Calculated properties

Compound; Space group; System; Functional; Remark; Result; observed
orthorhombic Be3NBi; Pmmm, orthorhombic; -; LAK; doubtful: it includes the strain energy of another functional's geometry; heat of formation 0.2 eV/atom; -
monoclinic SnSi5Ge6; Cm, monoclinic; -; WC; -; heat of formation 0.0 eV/atom; -
monoclinic Y2TaNbO8; P2, monoclinic; external pressure of 12 GPa; PET-OMAD-S (machine-learned potential); -; atomic volume 11 Å³ per atom; -
orthorhombic ZrTiMo2Si4; Pmm2, orthorhombic; +2% axial strain in the [001] direction; r²SCAN; -; "maximum first-shell bond length around molybdenum 2.589 angstrom; mean transverse strain ε_trans -0.550 %"; -
D0a NbNi3; -; +2.4% biaxial strain parallel to (010), zero out-of-plane strain; GGA-PBEsol; -; calculated energy gap 0.0 eV; -
rhombohedral HgZn4S3Se2; R3m, rhombohedral; -; MACE-MPA-0 (machine-learned potential); without LO-TO splitting; highest optical phonon frequency at Γ 302 cm⁻¹; -
trigonal Ti2Nb3WN6; P3m1, trigonal; -; GGA-PBE; doubtful: it includes the strain energy of another functional's geometry; heat of formation -1.2 eV/atom; -
ZrTi3Si4; Pmmm; -; SevenNet-l3i5 (machine-learned potential); -; bulk modulus 119 GPa; -
hcp Sc; P63/mmc; -; GGA-PBEsol; without LO-TO splitting; highest optical phonon frequency at Γ 235 cm⁻¹; highest zone-centre phonon = 230.5 cm⁻¹ (inelastic neutron scattering)
Y2TiAlO6; P4/mmm; -; RPBE; doubtful: it includes the strain energy of another functional's geometry; heat of formation -2.8 eV/atom; -
tetragonal Sr6SnPbO2; P4/mmm, tetragonal; P4/mmm configuration, 33% heteroatomic pairs; PET-MAD-S 1.6 (machine-learned potential); -; atomic volume 27 Å³ per atom; -
tetragonal Mn2SeTe; P4/mmm, tetragonal; -; GGA-PBE; not the ground state; "density of electronic states g(E) within roughly 0.2 eV on either side of the Fermi level 0.557 states/eV per atom; mean Fermi velocity ⟨v_F⟩ 4.514 10⁵ m/s; spin polarisation near the Fermi level -15.28 %; largest atomic spin magnetic moment 4.237 μB"; -
hexagonal lithium bromide; P63/mmc, hexagonal; -; GLLB-SC; -; effective mass of electrons 0.38 m₀; -
orthorhombic MoAg; Cmmm, orthorhombic; +1.6% biaxial strain parallel to (001); PET-OMat-S (machine-learned potential); -; atomic volume 17 Å³ per atom; -
cubic iron; Fm-3m, cubic; -; GGA-PBE; doubtful; "single-crystal elastic constant C44 245.6 GPa; Poisson's ratio from the Hill-averaged bulk and shear moduli 0.244; longitudinal acoustic velocity (polycrystalline average) 7.581 km/s; polycrystalline transverse sound velocity 4.411 km/s; θ_D from elastic constants 669.3 K"; "Fe (Im-3m): Poisson's ratio = 0.28 (welded), Debye temperature = 453 K (calorimetric, heat capacity Debye fit); Fe (bcc, Im-3m): longitudinal speed of sound = 5800 m/s, or 5.8 km/s; Fe (cubic): transverse speed of sound = 3.23 km/s (0 K)"
platinum; -; -; rVV10; -; bulk modulus 226 GPa; bulk modulus = 277 GPa (298 K)
TaSi5C6; P31m; -; GFN1-xTB (tight binding); -; lowest optical phonon frequency at Γ (imaginary shown as negative) 129.0 cm⁻¹; -
Ga2NAs; P3m1; on the lattice of Ga2NP; MACE-MPA-0 (machine-learned potential); -; single-crystal elastic constant C44 30.25 GPa; -
orthorhombic Cd5ZnP2BiAs; Amm2, orthorhombic; +1.5% biaxial strain parallel to (001); MACE-MPA-0 (machine-learned potential); -; "strain-induced change in total energy 1.952 meV/atom; mean in-plane stress σ_∥ (positive = tensile) 0.759 GPa"; -
rhombohedral SrAl2HfO6; R32, rhombohedral; -; r²SCAN+rVV10; -; effective mass of electrons 0.74 m₀; -
orthorhombic Na6Cl5I; Cmmm, orthorhombic; +0.5% biaxial strain parallel to (001); GGA-PBEsol; -; atomic volume 24 Å³ per atom; -
tetragonal antimony; I41/amd, tetragonal; -; LDA; -; density of electronic states g(E) within roughly 0.4 eV on either side of the Fermi level 0.547 states/eV per atom; -
WMoN2; Pmm2; -; GGA-PBE; -; "electronic DOS g(E_F) 0.543 states/eV per atom; mean Fermi velocity ⟨v_F⟩ 5.279 10⁵ m/s"; -
Sc3InGa2N6; C2/c; -; LAK; doubtful; hole effective mass m_h* harmonically averaged over directions 0.734 m₀; -